Calculated properties

DFT-HSE06 gives Rb2PbAs2 (space group Ibam, #72) a volume of 38.7 Å3/atom.

MACE-MPA-0 (machine-learned potential) predicts that B3PAsSb (space group P3m1, #156) (+1.6% [0001] uniaxial strain) has a volume of 14.8 Å3/atom.

DFT-HSE06 predicts that Ni2AgGe (space group P4/mmm, #123) (remark: doubtful: it relaxed to a cell whose proportions differ from the given one's by over 8%) has a volume of 13.0 Å3/atom.

DFT (LDA) gives Ba2SrBi2 (space group P-3m1, #164) a volume of 41.8 Å3/atom.

DFT-PBEsol gives InGa2P2As (space group Cm, #8) a volume of 22.6 Å3/atom.

PBEsol+D3(BJ) predicts that CuAlSeTe (space group I2_12_12_1, #24) has a volume of 23.3 Å3/atom.

DFT-r2SCAN predicts that Ba2PbF6 (space group Immm, #71) ((010)-plane biaxial strain: +1.6%) has a volume of 19.2 Å3/atom.

GAM predicts that ordered CdSe0.25S0.75 (space group Amm2, #38) has a volume of 29.4 Å3/atom.

PBEsol+D3(BJ) gives MgCd5Se6 (space group C222) a volume of 27.5 Å3/atom.

DFT (LDA) predicts that Hf4BN3 (space group Pm-3m) has a volume of 11.6 Å3/atom.

DFT-HSE06 gives Ba2ZnSeO6 (space group Fm-3m, #225) ((001)-plane biaxial strain: +1.2%) a volume of 12.7 Å3/atom.

SCAN predicts that Ti2CS (space group R3m, #160) has a volume of 12.4 Å3/atom. In the lab, Ti2CS (P63/mmc) shows a volume of 12.49 Å³/atom (diffraction).

DFT-PBEsol gives SiO2 (space group Pnma, #62) a volume of 11.8 Å3/atom. As measured, SiO2 (P3121) has a volume of 12.58 Å³/atom (diffraction).

DFT (LDA) gives In2Al2NSb3 (space group Amm2, #38) a volume of 26.6 Å3/atom.

DFT-r2SCAN gives InAl2 (space group I4/mmm, #139) a volume of 19.3 Å3/atom.

DFT-HSE06 predicts that ordered Hg0.75Zn0.25Se0.25S0.5Te0.25 (space group Cm, #8) has a volume of 27.4 Å3/atom.